First-principles data

At the r2SCAN+U level, monoclinic Li₃NiCoMnO₆ [C2] shows a maximum atomic magnetic moment μ_max of 2.66 μ_B, a saturation magnetisation μ_0M_s of 0.00 T and an energy advantage of parallel spin alignment over the best alternative arrangement of -7 meV per magnetic atom. At the r2SCAN+rVV10 level, hexagonal NbMo₃Mn₃ [P6̄m2] shows a maximum atomic magnetic moment μ_max of 2.62 μ_B, a saturation magnetisation μ_0M_s of 0.00 T, an absolute value of the spin polarization at EF of 0.0 % and an energy advantage of parallel spin alignment over the best alternative arrangement of -94 meV per magnetic atom. At the r2SCAN level, CuCrS2 [R3m] shows a maximum atomic magnetic moment μ_max of 2.75 μ_B, a saturation magnetisation μ_0M_s of 0.00 T and an energy advantage of parallel spin alignment over the best alternative arrangement of -3.8 meV per magnetic atom. When it is measured, the ordered moment is 2.37 μB (for Cr, by neutron diffraction). At the r2SCAN level, tetragonal Ba₈RuSi [P4/nmm] shows a maximum atomic magnetic moment μ_max of 0.11 μ_B, a saturation magnetisation μ_0M_s of 0.00 T, an absolute value of the spin polarization at EF of 10 % and an energy advantage of parallel spin alignment over the best alternative arrangement of 91 meV per magnetic atom.